Simulation summary

CdZnW$_{2}$O$_{8}$ (space group P2, no. 3) | PET-OMat-S (machine-learned potential) | lowest optical phonon at the zone centre (negative if imaginary): 81.64 cm⁻¹
Fe$_{5}$Pt$_{2}$Ni$_{4}$Ag (space group Pmm2, no. 25) | vdW-DF2 (remark: doubtful: it includes the strain energy of another functional's geometry) | formation energy: 0.10 eV/atom
W$_{2}$MoS$_{5}$Se, two-dimensional (2D) nanosheet, +0.5% uniaxial strain along a shortest lattice vector | HSE06@PBE (remark: doubtful) | ionization energy: 5.96 eV
gallium monophosphide (GaP) (space group P6$_{3}$/mmc, no. 194) | GFN1-xTB (tight binding) | volume: 18.9 Å³/atom; vs lab value: GaP (F-43m): volume = 20.24 Å³/atom (diffraction)
Al$_{4}$HfZrC$_{5}$ (space group R3m, no. 160), -2% biaxial strain in the (0001) plane | SevenNet-l3i5 (machine-learned potential) | energy relative to the unstrained cell: 13.18 meV/atom | mean in-plane stress, positive in tension: -8.999 GPa
Ta3NbO10 (space group Pm) | SCAN | calculated band gap: 2.49 eV
Ga$_{2}$Al$_{2}$SbPAs$_{2}$ (space group C2, no. 5) | r2SCAN | volume: 23.6 Å³/atom
low cristobalite (silicon(IV) oxide), at 3 GPa | Vashishta (force field) (remark: without LO-TO splitting) | highest zone-center phonon frequency: 637 cm-1; vs lab value: SiO2 (P41212) at ambient pressure: highest zone-centre phonon = 1196 cm⁻¹ (powder, infrared spectroscopy)
In$_{3}$GaSe$_{4}$ (space group P3m1, no. 156), +1.5% uniaxial strain along [1-100] | PBE+D3(BJ) | mean transverse strain: -0.366 %
InGaS$_{2}$ (space group P-6m2, no. 187) | PBE0@PBE | calculated smallest direct gap: 2.522 eV
Cu2ZnSnS4 (space group I-4) | PBEsol+U+SOC (remark: doubtful: it includes the strain energy of another functional's geometry) | energy relative to the Pmn21 structure: -8.50 meV/atom
PbSi$_{4}$C$_{5}$ (space group P3m1, no. 156) | PBE+D3(BJ) | mean electron effective mass: 0.55 m_e
Co6PtNi (space group P-6m2), +2% uniaxial strain along [11-20], other dimensions held | PBEsol | net magnetic moment: 1.38 μB/atom
GeSiO4 (space group Cmmm) | PBE | mean electron effective mass: 0.32 m_e
LiBeN (space group P2$_{1}$/c, no. 14) | PBEsol | lattice constant a: 4.513 Å | lattice constant b: 4.709 Å | lattice constant c: 5.787 Å | density: 1.983 g/cm³ | mean distance to the nearest neighbour: 1.767 Å | β of the conventional cell: 125.3 °
Sn$_{4}$CuAu$_{3}$ (space group P-3m1, no. 164), +2% biaxial strain in the (0001) plane | AM05 | volume: 22.3 Å³/atom
Cd$_{3}$HgZnSe$_{5}$ (space group Cm, no. 8) | PBE | calculated band gap: 0.32 eV
Zr$_{3}$TaFe$_{2}$B (space group Fd-3m, no. 227) | PBE | net magnetic moment: 0.25 μB/atom
PbTi$_{2}$ZrO$_{6}$ (space group R32, no. 155) | SevenNet-0 (machine-learned potential) | volume: 12.0 Å³/atom
PtNi$_{3}$Ge$_{4}$ (space group P4/mmm, no. 123) | PET-OMat-S (machine-learned potential) | elastic constant C11: 123.5 GPa | elastic constant C12: 117.4 GPa | elastic constant C13: 114.2 GPa | elastic constant C33: 125.8 GPa | elastic constant C44: -12.77 GPa
Li$_{2}$CoCl$_{4}$ (space group Cmmm, no. 65) | r2SCANh (remark: doubtful: the cells may differ in a second way, such as a distortion that only some of them made, so their differences needn't come from the stated change) | calculated band gap: 2.61 eV
moly disulfide (MoS$_{2}$), two-dimensional (2D) nanosheet, +0.8% uniaxial strain in its plane, at right angles to a shortest lattice vector | HSE06 | calculated smallest direct gap: 2.113 eV
EuPdIn (space group Pnma, no. 62) | PBE+U | largest spin moment on one atom: 6.740 μB
HfNb$_{2}$N$_{3}$ (space group I4/mmm, no. 139) | MACE-MPA-0 (machine-learned potential) | volume: 11.3 Å³/atom
CoAgCu (space group P3m1, no. 156) | RPBE (remark: not the ground state) | net magnetic moment: 0.55 μB/atom
LaInN$_{2}$ (space group P4/mmm, no. 123) | MACE-MPA-0 (machine-learned potential) | volume: 16.2 Å³/atom
ZrNbCrN$_{3}$ (space group Imm2, no. 44), on the lattice of TaNbCrN3 | PBEsol | density of states within about 0.2 eV of the Fermi level: 0.456 states/eV per atom | spin polarisation near the Fermi level: 7.88 % | largest spin moment on one atom: 2.112 μB
HfO2 (space group P42/nmc), -1.5% uniaxial strain along [100] | HSE06@PBE | calculated band gap: 6.39 eV; vs lab value: unstrained HfO2 (phase not stated): band gap = 5.8 eV (approximate)
CdGePBi (space group R3m, no. 160) | PBEsol | volume: 24.7 Å³/atom
titanium(III) phosphide (TiP) (space group Fm-3m, no. 225), started as rocksalt | MACE-MPA-0 (machine-learned potential) | formation energy: -1.14 eV/atom; vs lab value: TiP (hexagonal, P63/mmc): formation enthalpy = -283 kJ/mol (298 K)
IrTe2 (space group P-3m1), -0.75% biaxial strain in the (11-20) plane | rev-vdW-DF2 | volume: 25.5 Å³/atom; vs lab value: unstrained IrTe2 (C2): volume = 23.77 Å³/atom (100 K, diffraction)
Sr4ICl7 (space group Pm) | LDA | mean electron effective mass: 0.56 m_e